Simulation summary

| Compound | Symmetry | System | Theory | Remark | Theoretical electronic band gap [eV] | expt. |
|---|---|---|---|---|---|---|
| monoclinic InGaAlP3 | Cm | - | PBE0@PBE | - | 2.85 | - |
| In2SbBi | P4mm | -2.4% biaxial strain in the (110) plane | DFT (LDA) | - | 0.00 | - |
| rhombohedral Mg2Pt3O8 | R-3m | (10-10) plane strained biaxially by +3% | PBE0@PBE | - | 4.11 | - |
| CsCl-type LiAu | Pm-3m | (111) plane strained biaxially by +3% | DFT-PBE | - | 0.00 | - |
| Ga2NP | Cm | +0.5% uniaxial strain along [001] | AM05 | - | 0.00 | - |
| Ru5Ni3Ag2 | Cmmm | on the lattice of Ru5Pt3Ag2 | DFT-PBE | - | 0.00 | - |
| orthorhombic BaZrSn2O7 | Imma | - | DFT-PBEsol | - | 2.32 | - |
| rhombohedral InGaN2 | R-3m | - | rSCAN | - | 0.81 | In0.5Ga0.5N (alloy, wurtzite, P63mc): band gap 1.75 eV (film, 295 K, optical absorption) |
| monoclinic In2Ga3Al3N8 | Pm | Pm ordered phase, 60% dissimilar pairs | DFT-PBEsol | - | 1.06 | - |
| monoclinic InGaAl2P4 | Pm | - | LAK | - | 1.98 | - |
| trigonal PbSi5C6 | P3m1 | (10-10) plane strained biaxially by -1.6% | DFT-PBEsol | - | 0.00 | - |
| hexagonal InGaS2 | P-6m2 | -3.6% uniaxial deformation along [0001], cell otherwise fixed | HSE06@PBE | - | 1.59 | - |
| monoclinic Ti2PtPdSi4 | Pm | uniaxially strained by +2% along [010] | rev-vdW-DF2 | - | 0.00 | - |
| tetragonal ZrNbN2 | P4/mmm | (001) plane strained biaxially by -4.5% | revPBE | - | 0.00 | - |
| TiSnS3Se | P3m1 | - | DFT-HSE06 | doubtful: the step to a band edge, which was taken from another method's bands, may not hold here | 0.59 | - |
| orthorhombic Zr3TiS8 | Pmm2 | - | DFT-r2SCAN | - | 1.10 | - |
| monoclinic Li2CdSiO4 | C2/m | (001) plane strained biaxially by -1.2% | DFT-PBEsol | - | 2.23 | - |
| trigonal Zn5HgSe5Te | P3m1 | - | WC | doubtful: the gap is so narrow that the bands may be crossed or inverted | 0.05 | - |
| MgSiS3 | - | freestanding sheet | DFT-HSE06 | - | 0.00 | - |
| zincblende ZnO | - | - | PBE0@PBE | - | 3.16 | band gap 3.27 eV (zinc blende) |
| rhombohedral AlGaO3 | R3c | +3.6% biaxial (0001) strain at constant perpendicular cell length | WC | - | 3.32 | AlGaO3 (alloy, R-3c): band gap 6.45 eV (film, XPS energy-loss onset) |
| thortveitite-type In2Ge2O7 | C2/m | +1.6% uniaxial deformation along [100], cell otherwise fixed | HSE06@PBE | - | 3.36 | unstrained In2Ge2O7 (C2/m): band gap 4.43 eV |
| BaSrTi2O6 | P4/mmm | - | revPBE | - | 1.80 | BaSrTi2O6 (alloy, Pm-3m): band gap 3.46 eV (film, optical absorption edge) |
| β-cristobalite SiO2 | Fd-3m | (110) plane strained biaxially by +2% | GW (G0W0@PBE) | - | 8.27 | unstrained SiO2 (quartz, P3121): band gap 9.3 eV (single crystal, 298 K, indirect) |
| tetragonal Zn2TeS | P4/mmm | - | DFT-HSE06 | - | 0.00 | ZnS0.5Te0.5 (alloy): band gap 2.36 eV |
| rhombohedral Sn3SiGe4 | R3 | (0001) plane strained biaxially by +2% | DFT-r2SCAN | - | 0.00 | - |
| rhombohedral PbSi4C3Ge2 | R3m | - | GFN1-xTB (tight binding) | - | 0.00 | - |
| rhombohedral Hf5SiN8 | R-3m | pressurized to 10 GPa | DFT-PBE | - | 1.08 | - |
| rhombohedral Cs6OCl4 | R-3c | uniaxially strained by -0.8% along [11-20] | PBE0@PBE | - | 4.47 | - |
| orthorhombic PbCd4Se5 | Imm2 | - | HSE06@PBE | - | 1.70 | - |
| AlB7As8 | Fmm2 | - | HSE06@PBE | - | 0.94 | - |
| tetragonal CoCuAl2 | P4/mmm | pressurized to 2.5 GPa | LAK | - | 0.00 | - |